* 1T-SnSe2: DFT-r2SCAN (remark: doubtful: it includes the strain energy of another functional's geometry) ΔEf -0.42 eV atom⁻¹; vs observed: formation enthalpy -120 kJ/mol (298 K, thermochemical tables)
* Cd2AlPN4 (Pmn2_1): PET-OMat-S (machine-learned potential) ΔEf -0.44 eV atom⁻¹